Computed values

Calculations on L12 TiPt3 (uniaxial strain ε = +2% along [111]) with HSE06 yield a volume of 15.1 Å³/atom. In the lab, unstrained TiPt3 (Pm-3m) shows a volume of 14.80 Å³/atom (diffraction).